How well do first-principles methods describe Na2ZrMo3O12 (C2/c)?

Volume. Calculations give 12.47 Å³/atom with DFT-r2SCAN. Experiment gives 12.60 Å³/atom (diffraction).